Computed values

Crystal & Symmetry & System & Theory & Calculated band-gap energy [eV] & expt. \\
\hline
cesium nonachlorodibismuthate (Cs3Bi2Cl9) & No. 150 & (10-11) slab, slab thickness = 10.8 Å & N12-SX & 4.04 & Cs3Bi2Cl9 (Pnma): optical gap = 3.28 eV (the energy of the exciton peak, at room temperature, by spectroscopic ellipsometry, on a single crystal) \\
LaNb2O6 & C2/m & (110) surface, 7.3 Å film & HSE06 hybrid DFT & 1.54 & - \\
WZ aluminum arsenide & - & (11-20) slab, slab thickness = 18.0 Å & rSCAN & 1.86 & bulk AlAs (F-43m): band gap = 2.16 eV (298 K) \\
La-Ir-Ga compound LaIrGa3 & No. 42 & - & r2SCAN meta-GGA & 0.00 & - \\
La-Au-Ag compound LaAu2Ag2 & No. 139 & (100) slab, slab thickness = 4.0 Å & HSE06 hybrid DFT & 0.00 & - \\
WRh5 & P-62m & (10-10) surface, 16.3 Å film & rMS-RPBEl & 0.00 & - \\
Fe-Ni compound Fe3Ni & No. 166 & (0001) slab, slab thickness = 4.0 Å & PBEsol+DMFT & 0.00 & - \\
RbCl2F & No. 8 & (010) slab, slab thickness = 9.2 Å & r2SCAN meta-GGA & 3.04 & - \\
Ba-Mg compound BaMg3 & No. 194 & (0001) slab, slab thickness = 5.4 Å & DFT-LDA & 0.00 & - \\
BeHg3S4 (beryllium mercury sulfide) & No. 215 & - & DFT-LDA & 0.30 & - \\
Sc3GaN4 (scandium gallium nitride) & No. 12 & (010) slab, slab thickness = 7.8 Å & r2SCAN meta-GGA & 1.01 & - \\
CoSnF6 (cobalt tin fluoride) & No. 148 & - & HSE06 hybrid DFT & 3.73 & - \\
Sc6AsS5 & No. 12 & - & r2SCAN meta-GGA & 0.00 & - \\
tin disulfide (SnS2) & No. 122 & (110) slab, slab thickness = 6.1 Å & GW (G0W0@PBEsol) & 2.83 & bulk SnS2 (P-3m1): band gap = 2.28 eV (single crystal, XPS and inverse photoemission) \\
Lu-Zn-Sn compound LuZnSn2 & No. 129 & (100) slab, slab thickness = 6.4 Å & vdW-DF2 & 0.00 & - \\
BaAgBiS3 (barium silver bismuth sulfide) & No. 11 & - & HSE12 & 2.15 & - \\
Sc3PdSn2 & P4/mmm & - & rev-vdW-DF2 & 0.00 & - \\
Mo-Cr compound MoCr4 & No. 87 & - & HSE06 hybrid DFT & 0.00 & - \\
Ti-W-Ni compound Ti2WNi & No. 123 & (110) slab, slab thickness = 10.9 Å & r²SCAN+rVV10 & 0.00 & - \\
Ba-Ca-Sn compound BaCaSn & No. 62 & (001) slab, slab thickness = 4.8 Å & r2SCAN meta-GGA & 0.60 & - \\
Ca4N2ClI & No. 166 & - & HSE06 hybrid DFT & 3.37 & - \\
Sc2NO & No. 15 & (001) slab, slab thickness = 11.1 Å & WC & 0.00 & - \\
NaLi2Au3C6 (sodium lithium gold carbide) & No. 155 & - & WC+SOC & 1.15 & - \\
CsRb4I5 & Immm & (100) surface, 7.8 Å film & HISS+SOC & 4.17 & - \\
SrPd2GaSi (strontium palladium gallium silicide) & No. 129 & (100) slab, slab thickness = 4.3 Å & HSE03 & 0.00 & - \\
PdSnSe2 (palladium tin selenide) & No. 166 & - & PBEsol+DMFT & 0.00 & - \\
Zn2BiSbN4 & No. 31 & - & GGA-PBEsol & 0.93 & - \\
SrPtGa3 & I4mm & - & HSE06 hybrid DFT & 0.00 & - \\
Ba-Rh-In compound BaRhIn2 & - & slab model of the (001) surface, approximately 8 Å thick & r2SCAN meta-GGA & 0.00 & - \\
V9Ir & C2/m & (010) surface, 8.4 Å film & HSE06 hybrid DFT & 0.00 & - \\
La-Ru-Sn compound La5RuSn2 & No. 55 & - & GGA-PBEsol & 0.00 & - \\
CsGdSe2 (cesium gadolinium selenide) & No. 166 & - & HSE06 hybrid DFT & 2.37 & - \\